| formula | symmetry | system | lab value | functional | remark | result |
|---|---|---|---|---|---|---|
| Zn4S2SeTe | P4mm | - | - | SCAN | - | density of states within about 0.2 eV of the Fermi level 0.105 states/eV per atom |
| magnesium sulphide (MgS) | P3m1 | - | MgS (Fm-3m): volume = 17.61 Å³/atom (diffraction) | r²SCAN | - | volume 22.7 Å³ per atom |
| Ba2CaTe3 | P-3m1 | - | - | PET-OMat-S (machine-learned potential) | - | shear modulus (Hill average) 17.96 GPa; Young's modulus (Hill average) 45.09 GPa; elastic constant C11 51.61 GPa; elastic constant C12 17.53 GPa; elastic constant C13 21.99 GPa; elastic constant C33 50.25 GPa |
| ScZrSnC | P-3m1 | - | - | HSE06 | - | bulk modulus 119 GPa |
| SbP5 | Cm | - | - | r2SCAN+D3(BJ) | - | lowest optical phonon at the zone centre (negative if imaginary) 81.22 cm⁻¹; mean lattice thermal conductivity at 300 K 12.58 W/(m K); mean lattice thermal conductivity at 300 K with a single isotope of each element 12.67 W/(m K) |
| TiNb5 | Cmmm | at 7.5 gigapascals | - | r²SCAN | - | lowest optical phonon at the zone centre (negative if imaginary) 100.3 cm⁻¹ |
| YPt2Zn3 | Imm2 | - | - | HSE06 | - | volume 16.9 Å³ per atom |
| Li3SbSe3S | Cm | - | - | PBEsol | doubtful | hole mass (harmonic mean over directions) 0.633 m_e |